Computed values

| Formula | Symmetry | System | expt. | Functional | Remark | Result |
|---|---|---|---|---|---|---|
| Fe4CoPd2Ni | I4/mmm, no. 139 | - | - | r²SCAN | - | density of states within about 0.2 eV of the Fermi energy 0.834 states/eV per atom; spin polarization P close to the Fermi level -68.87 %; polycrystalline shear modulus in the Voigt-Reuss-Hill approximation 56.96 GPa; VRH-averaged elastic modulus E 154.0 GPa; elastic stiffness coefficient c11 238.3 GPa; elastic stiffness coefficient c12 108.2 GPa |
| CS14 | R-3m, no. 166 | at 1.5 GPa | - | r2SCAN+D3(BJ) | - | lowest zone-centre optic mode frequency (negative when imaginary) 36.37 cm^-1 |
| Ga4Al4P5As3 | Pmm2, no. 25 | at 4 GPa | - | PBE0 | - | energy at which optical absorption first reaches 10 per micrometre 4.100 eV; reflectance R at λ = 589 nm 23.98 %; n(589 nm) 2.919; Im(ñ) at 589 nm 0.000; n(193 nm) 2.478; Im(ñ) at 193 nm 3.322 |
| Sr2Mg2SiGe | Pmma, no. 51 | - | - | PBEsol | - | V/N 25.4 Å³ per atom |
| PtPd2Cu | P4/mmm, no. 123 | - | - | r²SCAN | - | theoretical Eg 0.00 eV |
| FePtSi | P6_3/mmc, no. 194 | - | - | PBEsol | - | ρ_calc 11.91 g/cm^3; nearest-neighbor distance averaged over all atoms 2.466 angstrom; a-axis length 4.154 angstrom; cell length c 5.206 angstrom; average distance from the Pt site to its 11 nearest neighbors 2.615 angstrom |
| Cs3Cl2Br | P-6m2 | +0.8% uniaxial strain along [0001] | - | PBEsol | - | low-frequency dielectric constant 5.9 |
| TiMoGe | Pnma | - | - | r²SCAN | - | a-axis length 6.789 angstrom; b 3.398 angstrom; cell length c 8.224 angstrom; ρ_calc 7.579 g/cm^3; nearest-neighbor distance averaged over all atoms 2.567 angstrom; d_min(Ge–first shell) 2.529 angstrom |
| MoBiF6 | R-3, no. 148 | - | - | MACE-MPA-0 (machine-learned potential) | - | polycrystalline shear modulus in the Voigt-Reuss-Hill approximation 13.96 GPa; VRH-averaged elastic modulus E 30.06 GPa; elastic stiffness coefficient c11 22.69 GPa; elastic stiffness coefficient c12 -5.82 GPa; elastic stiffness coefficient c13 13.77 GPa; elastic stiffness coefficient c33 55.15 GPa |
| 15R-ZnS | R3m | +1.5% biaxial strain in the (0001) plane | unstrained ZnS (15-layer polytype, R3m): volume = 19.85 Å³/atom (diffraction) | LDA | - | V/N 19.3 Å³ per atom |
| BaCaCu4O6 | Pmm2 | - | - | MACE-MPA-0 (machine-learned potential) | - | polycrystalline shear modulus in the Voigt-Reuss-Hill approximation 31.64 GPa; VRH-averaged elastic modulus E 82.33 GPa; ν (Hill average) 0.301; vL (polycrystal) 4.652 km s⁻¹; isotropic aggregate VS 2.481 km s⁻¹; Debye temperature (elastic) 340.7 K |
| HgP2 | P6_3/mmc, no. 194 | - | - | HSE06+D3 | - | theoretical Eg 0.36 eV |
| Co4Cu | I4/m | - | - | r²SCAN | - | ρ_calc 9.104 g/cm^3; nearest-neighbor distance averaged over all atoms 2.453 angstrom; a-axis length 5.534 angstrom; cell length c 3.564 angstrom; average distance from the Co site to its 12 nearest neighbors 2.489 angstrom |
| La2InO2 | I4/mmm, no. 139 | - | - | r2SCAN+SOC | - | V/N 24.5 Å³ per atom |
| B5PBi2Sb2 | I-4m2 | - | - | HSE06 | doubtful: it includes the strain energy of another functional's geometry | E_f 0.46 eV atom⁻¹ |
| ZnNi2Br6 | P-31m, no. 162 | - | - | HLE16 | doubtful | CBM effective mass 1.90 m₀ |
| ZnCdHg4Se2Te4 | C2, no. 5 | - | - | r2SCAN+rVV10 | - | directionally averaged hole effective mass (harmonic mean) 0.656 m₀ |
| Pd2CuIn | P4/mmm, no. 123 | - | - | WC | - | density of states within about 0.2 eV of the Fermi energy 0.224 states/eV per atom; mean magnitude of the group velocity on the Fermi surface 6.343 10⁵ m/s |
| W6PtRh | P4/mmm | at 4.5 GPa | - | PBEsol | - | density of states within about 0.2 eV of the Fermi energy 0.866 states/eV per atom |
| HfFe6Ge4Si2 | P6/mmm, no. 191 | - | - | HSE06 | - | total magnetic moment per atom 0.00 μB/atom |
| Mg2ZnBN3 | P6_3/mmc, no. 194 | -2.25% biaxial strain in the (0001) plane, other dimensions held | - | LDA | - | directionally averaged hole effective mass (harmonic mean) 0.490 m₀ |
| Ba2ZrPbO6 | P4/mmm, no. 123 | - | - | SCAN | - | V/N 15.2 Å³ per atom |
| Ta4OsFe3 | P4/mmm, no. 123 | - | - | r²SCAN | - | density of states within about 0.2 eV of the Fermi energy 0.559 states/eV per atom; spin polarization P close to the Fermi level 54.17 %; polycrystalline shear modulus in the Voigt-Reuss-Hill approximation 89.02 GPa; VRH-averaged elastic modulus E 236.9 GPa; elastic stiffness coefficient c11 352.5 GPa; elastic stiffness coefficient c12 169.4 GPa |
| FeIr2Zn | P4/mmm, no. 123 | - | - | PBEsol | - | a-axis length 2.715 angstrom; cell length c 7.121 angstrom; ρ_calc 15.99 g/cm^3; nearest-neighbor distance averaged over all atoms 2.584 angstrom; d_min(Zn–first shell) 2.691 angstrom; longest Zn–neighbour distance in the first coordination sphere 2.715 angstrom |